Na2Te (Fm-3m), -0.8% biaxial strain in the (001) plane by WC → hole mass (harmonic mean over directions) 0.639 m_e, energy relative to the unstrained cell 0.491 meV/atom, mean in-plane stress, positive in tension -0.309 GPa
InBPSb (P3m1) by rSCAN → hole mass (harmonic mean over directions) 0.187 m_e
wurtzite boron nitride by PBEsol → hole mass (harmonic mean over directions) 0.692 m_e, shear modulus (Hill average) 388.9 GPa, Young's modulus (Hill average) 873.0 GPa, elastic constant C11 948.8 GPa, elastic constant C12 139.3 GPa [experiment: BN (phase not stated): Young's modulus = 33.9 GPa (ceramic, 296 K, hot-pressed, perpendicular orientation); BN (zincblende, F-43m): shear modulus = 410 GPa (ceramic, resonance ultrasound spectroscopy with micromechanics correction)]
Ca4SeO3 (Pm-3m) by PBEsol → hole mass (harmonic mean over directions) 0.568 m_e, shear modulus (Hill average) 57.69 GPa, Young's modulus (Hill average) 140.1 GPa, highest zone-centre vibration of the computed cell 412.5 cm⁻¹, Poisson's ratio (Hill average) 0.214, longitudinal speed of sound in a polycrystal 6.751 km/s
K2HgO2 (I4/mmm) by PBE (remark: doubtful) → hole mass (harmonic mean over directions) 2.688 m_e
rock-salt strontium monosulfide (Fm-3m), +3% shear deformation between [001] and [110] by PBE+SOC → hole mass (harmonic mean over directions) 0.572 m_e
carbon (Fd-3m), +1.6% biaxial strain parallel to (001), zero out-of-plane strain by SCC-DFTB (tight binding) → hole mass (harmonic mean over directions) 0.431 m_e, energy relative to the unstrained cell 11.84 meV/atom, mean in-plane stress, positive in tension 20.29 GPa [experiment: unstrained C (diamond, Fd-3m): hole mass = 0.75 m_e (Hall effective mass)]
BeTe (F-43m), -0.5% uniaxial strain along [111] by PBE+SOC → hole mass (harmonic mean over directions) 0.259 m_e